Simulation summary

r2SCAN0 gives a neutral O interstitial (Oᵢ) in PBr₅ (space group #57) (48-atom cell) a calculated widest gap near the Fermi level of 3.114 eV and a calculated gap between filled and empty levels of 3.114 eV.

HISS predicts that a substitutional Ti impurity at the Nb site (TiNb) in Nb₂SrKO₆F (space group #71) (1 in 8) has a calculated widest gap near the Fermi level of 3.771 eV and a calculated gap between filled and empty levels of 0.000 eV.

MGGAC gives Ga₇Te₁₀ (space group #155) a calculated widest gap near the Fermi level of 1.587 eV and a calculated gap between filled and empty levels of 1.587 eV.

HSE06 hybrid DFT predicts that PdK₄P₂S₈ (space group #2) has a calculated widest gap near the Fermi level of 2.866 eV and a calculated gap between filled and empty levels of 2.866 eV.

HSE06 hybrid DFT gives a substitutional Mg impurity at the Si site (MgSi) in tetragonal SiS₂ (1 in 8) a calculated widest gap near the Fermi level of 3.502 eV, a net spin moment of the cell of 2 μB and a largest spin moment on one atom of 0.203 μB.

HSE06 hybrid DFT gives Al substituting for Hg in HgZnSTe (space group P-4m2) (12.5% Al) a calculated widest gap near the Fermi level of 0.724 eV and a calculated gap between filled and empty levels of 0.000 eV.

HSE06 hybrid DFT gives Rb substituting for Ba (6-fold site) in Ba2Ca2PBiO (space group I4mm) (1 in 10) a calculated widest gap near the Fermi level of 0.968 eV and a calculated gap between filled and empty levels of 0.000 eV.

DFT-LDA predicts that Br substituting for F (site 3 of 6) in a sheet of Nb2AgF12 (1 in 24) has a calculated widest gap near the Fermi level of 2.858 eV and a calculated gap between filled and empty levels of 0.519 eV.

r2SCAN50 gives a neutral Ta vacancy (VTa) in TaMnCa₂O₆ (space group #11) (40-atom cell) (remark: doubtful) a calculated widest gap near the Fermi level of 3.862 eV.

PBE0-1/3 gives a substitutional P impurity at the O site (PO) (next to 2 Ca and 2 Sn) in SnCaO₃ (space group #62) (1 in 24) a calculated widest gap near the Fermi level of 3.494 eV, a calculated gap between filled and empty levels of 3.494 eV, a net spin moment of the cell of 1 μB and a largest spin moment on one atom of 0.509 μB. As measured, undoped SnCaO3 (Pnma) has a band gap of 4.6 eV (powder, diffuse reflectance).

DD-r2SCANH gives a substitutional Br impurity at the Cl site (BrCl) in InNa₃Cl₆ (space group #148) (1 in 18) a calculated widest gap near the Fermi level of 6.621 eV and a calculated gap between filled and empty levels of 6.621 eV.

vdW-DF-cx gives Sn substituting for Bi in KBiO2 (space group C2/c) (1 in 8) (remark: doubtful) a calculated widest gap near the Fermi level of 0.654 eV.